At the r2SCAN level, cubic Sr2NF in Fd-3m (remark: doubtful) shows a reciprocal of the direction-averaged inverse hole effective mass of 5.213 m0.
According to LDA, rhombohedral TiCaF6 in R-3 (remark: doubtful: it relaxed to a cell whose proportions differ from the given one's by over 8%) has a formation energy from the elements of -3.85 eV/atom.
According to LDA, hexagonal Sc3O in P6322 (+0.5% isotropic strain within the (0001) plane) has a density of states N(E) averaged over approximately EF ± 0.2 eV of 1.473 states/eV per atom.
At the PBEsol+SOC level, trigonal SnInO3 in P-31m shows a calculated min. direct gap of 1.113 eV.
According to r2SCAN, monoclinic Sn2In3PdAg2Cu4 in Pm has a shortest Sn nearest-neighbour distance of 2.554 angstrom and a longest Sn bond length in the first coordination shell of 3.290 angstrom.
Experimentally, C6H7N3OS (P21/c) at ambient pressure has a volume of 10.95 Å³/atom (293 K, diffraction). According to LDA, monoclinic C6H7N3OS in P21/c (at 3 GPa) has an atomic volume of 8.4 Å^3/atom.
At the rVV10 level, C16H11N3 in P-1 (at 2 GPa) shows a calculated bandgap of 1.54 eV.
At the PBEsol level, hexagonal Al3Ir2 in P63/mmc (at 6 GPa) shows a calculated bandgap of 0.00 eV.
At the rev-vdW-DF2 level, monoclinic MoSnS4 in Cm shows an atomic volume of 20.3 Å^3/atom.
According to SevenNet-0 (machine-learned potential), NaNdSe2 in R-3m has an atomic volume of 28.0 Å^3/atom.
According to PET-OMAD-S (machine-learned potential), HfZr2Pt4Bi4 in I-42m (remark: without LO-TO splitting) has a top zone-centre optical mode of 191 cm^-1.
According to LDA, rhombohedral InKI3 in R3 has an atomic volume of 40.2 Å^3/atom.
According to LDA, monoclinic Ni3CoTi4 in Cm (Cm ordered phase, 50% dissimilar pairs) has a density of states N(E) averaged over approximately EF ± 0.4 eV of 0.907 states/eV per atom.
According to PBEsol, Ti3Se4 in C2/m has a density of states N(E) averaged over approximately EF ± 0.2 eV of 0.843 states/eV per atom, a spin polarization near the Fermi level of 7.81 % and a largest atomic spin magnetic moment of 0.139 μB.
At the r2SCAN0 level, orthorhombic AlZn2CuTe4 in Fmm2 shows a calculated bandgap of 3.09 eV.
According to HSE06, orthorhombic Ni2CaO3 in Immm has a largest atomic spin magnetic moment of 1.719 μB.
At the r2SCAN level, WMo3VC5 in Amm2 (+1% uniaxial strain along [001]) shows a longest W bond length in the first coordination shell of 2.193 angstrom and an average transverse strain of -0.225 %.
At the PET-OMat-S (machine-learned potential) level, CuAgHgSiSe2Te2 in C2 shows a bulk elastic modulus of 45 GPa.
According to PBEsol, tetragonal Pt9FeV2 in P4/mmm has a formation energy from the elements of -0.37 eV/atom.
At the r2SCAN level, AgCeCu2 in P63/mmc shows a largest atomic spin magnetic moment of 0.688 μB.
According to r2SCAN, Ti4Si2SnPb in P2/m has an atomic volume of 19.1 Å^3/atom.
At the HSE06+D3(BJ) level, Al4S2Se3Te in Pm (remark: doubtful: it includes the strain energy of another functional's geometry) shows a formation energy from the elements of -0.91 eV/atom.
According to PBEsol, cubic YbNaCs2F6 in Fm-3m has a lowest ω_opt(Γ) (< 0 if imaginary) of 68.53 cm^-1, a mean high-frequency relative permittivity of 2.342, an isotropically averaged refractive index n(λ → ∞) of 1.530 and an optical anisotropy Δn (ne − no) of 0.000.
At the LDA level, monoclinic PtFe2 in C2/m shows a largest atomic spin magnetic moment of 2.596 μB.
At the PBEsol level, monoclinic AlIn3N3Sb in Pm shows an atomic volume of 19.1 Å^3/atom.
At the r2SCAN+rVV10 level, rhombohedral Sn6AuCu3 in R-3m shows an atomic volume of 21.2 Å^3/atom.
According to r2SCAN+rVV10, hexagonal In2CuAuNi2 in P-6m2 has an atomic volume of 15.4 Å^3/atom.
In the lab, CaGeO3 (P-1) shows a volume of 14.31 Å³/atom (diffraction). According to PBEsol, CaGeO3 wollastonite in P-1 has an atomic volume of 14.4 Å^3/atom.
At the r2SCAN0 level, monoclinic Sn2Ge2SeTe3 in Pm (+1.6% axial strain in the [010] direction) shows a calculated min. direct gap of 1.535 eV.
At the AM05 level, cubic GaYH6 in Fm-3m shows a Poisson's ratio from the Hill-averaged bulk and shear moduli of 0.301, a vL (polycrystal) of 5.463 km s⁻¹, a polycrystalline transverse sound velocity of 2.914 km s⁻¹ and a Debye characteristic temperature from elastic data of 397.8 K.
At the PBEsol level, tetragonal Tl2AsBi in I-42d (+2.4% isotropic strain within the (110) plane) shows a density of states N(E) averaged over approximately EF ± 0.2 eV of 0.190 states/eV per atom, an E_strain of 7.132 meV per atom and an average in-plane stress (tensile positive) of 1.371 GPa.
At the BEEF-vdW level, ScIn2SiS2 in C2/c (at 1 GPa) shows a calculated bandgap of 0.00 eV.